{"compound": "MnAu2", "space_group": "I4/mmm", "measured": "ordered moment 3.5 μB (for Mn)", "method": "DFT-r2SCAN", "electronic density of states near the Fermi level (within about 0.2 eV) [states/eV per atom]": 0.291, "mean Fermi velocity ⟨vF⟩ [10⁵ m/s]": 9.069, "spin polarisation near the Fermi level [%]": -6.47, "largest single-site spin moment (m_max) [μ_B]": 4.078}
{"compound": "Fe3Ni2", "space_group": "P4/mmm, no. 123", "measured": "Fe0.6Ni0.4 (alloy, Fm-3m): ordered moment 2.44 μB (polycrystal, for Fe, 298 K, disordered, neutron scattering)", "method": "DFT-PBE", "electronic density of states near the Fermi level (within about 0.2 eV) [states/eV per atom]": 0.640, "spin polarisation near the Fermi level [%]": -26.58, "largest single-site spin moment (m_max) [μ_B]": 2.541}
{"compound": "HfMoCN", "space_group": "P3m1, no. 156", "system": "+3% biaxial strain parallel to (0001), zero out-of-plane strain", "method": "WC", "electronic density of states near the Fermi level (within about 0.2 eV) [states/eV per atom]": 0.456, "mean Fermi velocity ⟨vF⟩ [10⁵ m/s]": 3.704, "elastic strain energy [meV/atom]": 41.61, "average of the two in-plane principal stresses (tension taken as positive) [GPa]": 18.64}
{"compound": "W6RuPt", "space_group": "P4/mmm, no. 123", "method": "BLYP", "electronic density of states near the Fermi level (within about 0.2 eV) [states/eV per atom]": 1.010}
{"compound": "SiC", "space_group": "P-6m2, no. 187", "method": "DFT-PBEsol", "electronic density of states near the Fermi level (within about 0.2 eV) [states/eV per atom]": 0.284, "mean Fermi velocity ⟨vF⟩ [10⁵ m/s]": 10.82, "ΔE (vs. R3m phase) [meV/atom]": 1235}
{"compound": "AgCuSn", "space_group": "I4/mmm, no. 139", "system": "+2% [110] uniaxial strain", "method": "DFT-r2SCAN", "electronic density of states near the Fermi level (within about 0.2 eV) [states/eV per atom]": 0.315, "elastic strain energy [meV/atom]": 1.709, "uniaxial stress (+ tensile, − compressive) [GPa]": 1.117}
{"compound": "ZrNb7", "space_group": "P2/m, no. 10", "method": "DFT-PBE", "electronic density of states near the Fermi level (within about 0.2 eV) [states/eV per atom]": 1.544}
{"compound": "RuCo5", "space_group": "P2/m", "method": "DFT (LDA)", "electronic density of states near the Fermi level (within about 0.2 eV) [states/eV per atom]": 1.579, "spin polarisation near the Fermi level [%]": -29.25, "largest single-site spin moment (m_max) [μ_B]": 1.604}
{"compound": "ZrTi3N4", "space_group": "Cmmm, no. 65", "system": "(001) plane strained biaxially by +1.6%", "method": "LAK", "electronic density of states near the Fermi level (within about 0.2 eV) [states/eV per atom]": 0.427}
{"compound": "Zr3CN2", "space_group": "P-3m1, no. 164", "method": "rev-vdW-DF2", "electronic density of states near the Fermi level (within about 0.2 eV) [states/eV per atom]": 0.311}
{"compound": "Cu2Pt", "space_group": "Immm, no. 71", "method": "DFT-PBE", "electronic density of states near the Fermi level (within about 0.2 eV) [states/eV per atom]": 0.397, "mean Fermi velocity ⟨vF⟩ [10⁵ m/s]": 6.690}
{"compound": "rhombohedral Sb", "space_group": "R-3m, no. 166", "system": "-2.25% biaxial strain parallel to (10-10), zero out-of-plane strain", "method": "DFT-r2SCAN", "remark": "doubtful: the k-mesh, or the interpolation on it, may be too coarse", "electronic density of states near the Fermi level (within about 0.2 eV) [states/eV per atom]": 0.108}
{"compound": "LiScTa", "space_group": "P6_3/mmc, no. 194", "method": "LDA+U", "electronic density of states near the Fermi level (within about 0.2 eV) [states/eV per atom]": 1.331}
{"compound": "TiMo2", "space_group": "Fmmm, no. 69", "method": "DFT-PBEsol", "electronic density of states near the Fermi level (within about 0.2 eV) [states/eV per atom]": 1.047, "mean Fermi velocity ⟨vF⟩ [10⁵ m/s]": 4.574}
{"compound": "SrAg4AsBi", "space_group": "R3m, no. 160", "system": "in the unit cell of SrAg4SbBi", "method": "DFT-PBEsol", "electronic density of states near the Fermi level (within about 0.2 eV) [states/eV per atom]": 0.173}
{"compound": "Pt2Ni2GeSi3", "space_group": "Pm, no. 6", "system": "+1% [100] uniaxial strain", "method": "DFT-PBEsol", "electronic density of states near the Fermi level (within about 0.2 eV) [states/eV per atom]": 0.255, "elastic strain energy [meV/atom]": 0.773, "uniaxial stress (+ tensile, − compressive) [GPa]": 1.980}